Calculated properties

Task: estimate the DFT-HSE06 result for the (110) surface of TiVRuSn intermetallic in F-43m (d_slab = 11.1 Å).
Answer: density of electronic states g(E) within roughly 0.2 eV on either side of the Fermi level 0.123 states/eV per atom, spin polarization near the Fermi level 97.87 % and maximum site-projected spin moment 2.712 μB

Q: What does r²SCAN+SOC give for an Ir(Rh)[0] center in Ir3Rh intermetallic in C2/m (32-atom supercell, Ir-rich conditions) (remark: doubtful: it includes the strain energy of another functional's geometry)?
A: The defect formation enthalpy ΔH_f is -0.01 eV.

Task: estimate the DFT-r2SCAN result for the (100) surface of Cd5HgTe6 in C2 (6.9 Å film).
Answer: EA 3.64 eV

Q: What does MACE-MPA-0 (machine-learned potential) give for the (100) surface of Si3Ge2Sn in I-4m2 (6.0 Å film, hydrogen-capped)?
A: The surface energy γ relative to the bulk crystal and gas-phase H2 is 0.143 J/m^2.

Q: What does DFT-r2SCAN give for a V(Hf)[0] center (site 1 of 2) in Hf2CSn in R3m (28-atom supercell, elemental reference states)?
A: The defect formation enthalpy ΔH_f is 4.14 eV.

Q: What does rVV10 give for an ultrathin sheet of zirconium tin selenide (ZrSn3Se8) in P2/m (1-layer slab)?
A: The energy of cleavage is 0.37 J/m^2.

Task: estimate the DFT-HSE06 result for the (100) surface of TaIr intermetallic in Pmma (d_slab = 20.6 Å).
Answer: density of electronic states g(E) within roughly 0.2 eV on either side of the Fermi level 0.521 states/eV per atom

Task: estimate the DFT-HSE06 result for the (110) surface of MnFe2Ni3 intermetallic in Amm2 (d_slab = 3.7 Å) (remark: doubtful).
Answer: work function 3.75 eV

Task: estimate the DFT-PBEsol result for Be2ZnHgS4 in Pm.
Answer: m_e* 0.26 m_0

Q: What does optB88-vdW give for the (110) surface of IrRhZnAl intermetallic in F-43m (d_slab = 4.2 Å)?
A: The density of electronic states g(E) within roughly 0.2 eV on either side of the Fermi level is 0.963 states/eV per atom.

Task: estimate the DFT-HSE06 result for the (010) surface of LaCrOSe2 in C2/m (3.9 Å film) (remark: doubtful: it includes the strain energy of another functional's geometry).
Answer: surface energy σ 0.62 J/m^2

In the lab, undoped TaO2F (perovskite-type with empty A site, Pm-3m) shows a band gap of 4.1 eV (powder, diffuse reflectance).
Task: estimate the DD-r²SCANH result for Mo substituting for Ta in TaO2F in Ima2 (1 in 8) (remark: doubtful).
Answer: calculated largest eigenvalue gap in the neighborhood of the Fermi level 2.361 eV and total magnetic moment per cell 1 μB